Benchmark for NaSi6 (Cmcm)

### Density
| source | value | notes |
|---|---|---|
| r²SCAN | 2.39 g/cm³ | calculated |
| GGA-PBEsol | 2.41 g/cm³ | calculated |
| measured | 2.395 g/cm³ | - |

### Bulk modulus
| source | value | notes |
|---|---|---|
| r²SCAN | 82 GPa | calculated |
| measured | 87 GPa | powder, synchrotron X-ray diffraction in a diamond anvil cell |